Simulation summary

Experiment gives InN (P63mc) a band gap of 0.7 eV (wurtzite, 298 K, approximate).
Task: estimate the hybrid DFT (HSE06) result for wurtzite indium mononitride (P6$_{3}$mc).
Answer: calculated minimum vertical band gap 0.686 eV

Q: What does revPBE give for YPd2Si2 (I4/mmm)?
A: The mean density of states in a window of roughly ±0.2 eV centred on E$_{F}$ is 0.491 states/eV per atom.

Task: estimate the MACE-MPA-0 (machine-learned potential) result for Nb$_{3}$Ta$_{3}$CN$_{5}$ (Cm) (-0.8% equibiaxial strain in (001)).
Answer: E$_{strain}$ 2.726 meV per atom and avg. in-plane stress (+ = tension) -5.077 GPa

Q: What does DFT (LDA) give for WNbS$_{2}$Se$_{2}$ (P3m1) (+3% equibiaxial strain in (0001))?
A: The mean density of states in a window of roughly ±0.2 eV centred on E$_{F}$ is 0.501 states/eV per atom.

Q: What does HSE06@PBE give for ZnGaAlO4 (Imma) (+1% biaxial strain in the (001) plane)?
A: The calculated minimum vertical band gap is 5.001 eV.

Q: What does GFN1-xTB (tight binding) give for Mo3ReS8 (P-6m2) (at 1 GPa) (remark: doubtful: it relaxed to a cell whose proportions differ from the given one's by over 8%)?
A: The mean density of states in a window of roughly ±0.4 eV centred on E$_{F}$ is 0.211 states/eV per atom.

Task: estimate the optB86b-vdW result for a sheet of WSe2 (+4% biaxial strain in its plane).
Answer: E$_{strain}$ 42.72 meV per atom and mean in-plane 2D stress (positive = tensile) 5.064 N/m

Task: estimate the DFT (r2SCAN) result for rock-salt YSe (Fm-3m).
Answer: elastic stiffness constant C$_{44}$ 16.58 GPa

Experimentally, C (Fd-3m) has a density of 3.5 g/cm³ (diamond, CVD) and a = 3.57 Å (diamond).
Q: What does DFT (PBEsol) give for cubic diamond (carbon)?
A: The calculated density is 3.546 g/cc, the mean nearest-neighbor separation is 1.540 Å, the lattice parameter a is 3.557 Å and the average C-site bond length (4 nearest neighbors) is 1.540 Å.

Q: What does DFT (PBEsol) give for Hf$_{2}$SiN$_{3}$ (C2/m)?
A: The average Si-site bond length (6 nearest neighbors) is 2.009 Å.

Task: estimate the DFT (LDA) result for cubic perovskite sodium metatantalate (remark: doubtful).
Answer: effective mass of electrons 0.38 m_e

Task: estimate the DFT (PBE) result for Sr2TiNbO6 (I4/m) (+1% biaxial strain in the (001) plane).
Answer: mean density of states in a window of roughly ±0.2 eV centred on E$_{F}$ 0.227 states/eV per atom, E$_{strain}$ 2.224 meV per atom and avg. in-plane stress (+ = tension) 2.983 GPa

Task: estimate the DFT (PBEsol) result for GeSi$_{2}$ (Cm).
Answer: lattice parameter a 14.48 Å, b-axis length 3.890 Å, unit-cell parameter c 9.293 Å, calculated density 3.400 g/cc, mean nearest-neighbor separation 2.368 Å and lattice angle β of the conventional cell 106.0 °

Task: estimate the DFT (PBEsol) result for SmNi2Si3 (P6/mmm).
Answer: mean atomic volume 14.2 Å³ per atom

Task: estimate the HSEsol result for cubic rubidium triiodoplumbate.
Answer: calculated minimum vertical band gap 1.907 eV

Q: What does DFT (r2SCAN) give for Hf$_{2}$ScKO$_{6}$ (Amm2)?
A: The maximum first-shell bond length around scandium is 1.968 Å.

Q: What does MACE-MPA-0 (machine-learned potential) give for Ni$_{6}$PtFe (Fm$\bar{3}$m)?
A: The G$_{VRH}$ is 95.11 GPa, the polycrystalline Young's modulus (Hill) is 248.8 GPa, the elastic stiffness constant C$_{11}$ is 293.5 GPa, the elastic stiffness constant C$_{12}$ is 176.6 GPa, the elastic stiffness constant C$_{44}$ is 131.8 GPa and the polycrystalline Poisson's ratio ν (Hill average) is 0.308.

Q: What does PW91+U give for CdHgSeTe (P3m1)?
A: The softest optical mode frequency at q = 0 (negative if unstable) is 24.09 cm⁻¹.

Q: What does DFT (PBEsol) give for VTi$_{2}$ZrSi$_{4}$ (Pmmm)?
A: The mean density of states in a window of roughly ±0.2 eV centred on E$_{F}$ is 0.570 states/eV per atom.

Q: What does DFT (PBEsol) give for GaInPSb (P3m1) (+2.4% equibiaxial strain in (0001))?
A: The lattice parameter a is 4.326 Å, the unit-cell parameter c is 6.888 Å, the calculated density is 5.016 g/cc, the mean nearest-neighbor separation is 2.506 Å, the minimum distance from Sb to its nearest neighbors is 2.657 Å and the maximum first-shell bond length around antimony is 2.828 Å.

Q: What does DFT (PBEsol) give for Au$_{2}$Ti (I4/mmm) (-0.8% equibiaxial strain in (001))?
A: The mean density of states in a window of roughly ±0.2 eV centred on E$_{F}$ is 0.608 states/eV per atom, the average Fermi velocity is 2.142 10⁵ m/s, the spin polarization near E$_{F}$ is 30.61 %, the largest local spin magnetic moment μ$_{spin}$ is 0.242 Bohr magnetons, the E$_{strain}$ is 1.953 meV per atom and the avg. in-plane stress (+ = tension) is -2.203 GPa.

Q: What does DFT (r2SCAN) give for TaNbN2 (Pm) (+2% uniaxial strain along [100])?
A: The lattice parameter a is 5.325 Å, the b-axis length is 2.904 Å, the unit-cell parameter c is 8.980 Å, the calculated density is 10.83 g/cc, the mean nearest-neighbor separation is 2.083 Å and the minimum distance from Nb to its nearest neighbors is 2.172 Å.

Experiment gives unstrained SnSe (Pnma) a band gap of 0.9 eV (indirect).
Q: What does mBJ give for alpha-SnSe (Pnma) (+0.75% shear strain between [001] and [100])?
A: The calculated bandgap energy is 0.95 eV.

Q: What does DFT (PBEsol) give for RuAl$_{2}$ (P$\bar{3}$m1) (cell parameters taken from Al$_{2}$Cu)?
A: The mean density of states in a window of roughly ±0.2 eV centred on E$_{F}$ is 0.579 states/eV per atom.